Computed values

- Cd₄TeS₃ (R3m): G0W0@r2SCAN electrons' onset of fast impact ionisation by G0W0 7.62 eV, computed band gap by G0W0, as the ionisation rates use it 0.94 eV, holes' onset of fast impact ionisation by G0W0 8.1 eV, lifetime of electrons 15 eV above the conduction bottom by G0W0 0.65 fs
- Pd₆SnBi₂ (I4mm): r2SCAN+rVV10 mean ε2 of the transitions between bands from 800 to 2500 nm 56.4, mean absorption of a small sphere in water from 700 to 1350 nm 3.5 μm² per μm³, mean absorption of a small sphere in water from 400 to 700 nm 18.2 μm² per μm³
- Mn2V3O8 (P31c): r2SCAN+U (remark: the magnetic order is undecided) net magnetic moment 1.00 μB per atom
- Ba₂SnBi₂ (Immm): r2SCAN+rVV10 shear modulus 19 GPa, Young's modulus 48 GPa
- Ba2Ag3In2 (Cmcm): r²SCAN phonon-limited resistivity at 300 K along the best direction in r2SCAN 44.60 μΩ cm, ratio of the highest to the lowest resistivity by direction in r2SCAN 1.39, phonon-limited resistivity at 77 K by Ziman's formula in r2SCAN 11.92 μΩ cm, rise of the phonon-limited resistivity with temperature at 300 K in r2SCAN 0.340 % per K, Drude lifetime of the electrons at 300 K in r2SCAN 8.9 fs, plasma energy in r2SCAN 3.21 eV
- spinel CoFe2O4 (Fd-3m): Meep, on r2SCAN+U with the gap of HSE06 wire-grid extinction ratio at 248 nm 32.3 dB, wire-grid transmittance at 248 nm 45 %
- LiSnF₃ (P2₁/c): r2SCAN+rVV10 volume 13.8 Å³ per atom
- Bi2WO6 (Aea2): HSE06 formation energy -1.65 eV per atom [expt.: Bi2WO6 (Pca21): formation enthalpy -1441 kJ/mol (oxide-melt solution calorimetry)]
- ZrTiPd (Amm2), (013) surface: r²SCAN surface energy 1.78 J/m²
- Ca3Al (Pnma): r²SCAN density 1.75 g/cm³, energy above competing phases 32 meV/atom, cohesive energy 2.60 eV/atom, states at Fermi level 0.35 per eV per atom [expt.: Ca3Al (amorphous): density 1.8 g/cm³]
- PbTi₂O₆ (Pbcn), gap: HSE06, wavelength: 589, thickness: 500: an independent-particle absorption spectrum (r2SCAN, shifted to HSE06's gap) computed height of the onset of absorption above the band gap 0.18 eV, refractive index at 589 nm 2.51, birefringence at 589 nm 0.132
- MgBeSe₂ (I4̄2d): r²SCAN lattice thermal conductivity along a at 300 K by the Boltzmann equation in r2SCAN 19.83 W/(m K), lattice thermal conductivity along b at 300 K by the Boltzmann equation in r2SCAN 19.83 W/(m K), lattice thermal conductivity along c at 300 K by the Boltzmann equation in r2SCAN 17.29 W/(m K), free path beyond which half of the heat is carried at 300 K by the Boltzmann equation in r2SCAN 118.9 nm, mean lattice thermal conductivity with one isotope of each element at 300 K by the Boltzmann equation in r2SCAN 20.86 W/(m K), share of the heat-carrying phonons' scattering that is by four-phonon collisions at 300 K by the Boltzmann equation in r2SCAN 7.1 %
- MgZnS₂ (P4̄m2): r2SCAN+rVV10 lowest optical vibration at Γ 106 cm⁻¹, highest vibration at Γ, with the longitudinal shift 428 cm⁻¹, mean frequency of the polar vibrations 299 cm⁻¹
- Mg₂HgCdS₄ (I4̄2m): r²SCAN formation energy -1.07 eV per atom
- KSrN₄ (C2/m): r2SCAN+rVV10 formation energy -0.47 eV per atom
- EuIr₄In₂Ge₄ (I4̄2m): r²SCAN largest atomic moment 6.80 μB, magnetisation 0.00 T, lead of parallel spins over the best other order -5 meV per magnetic atom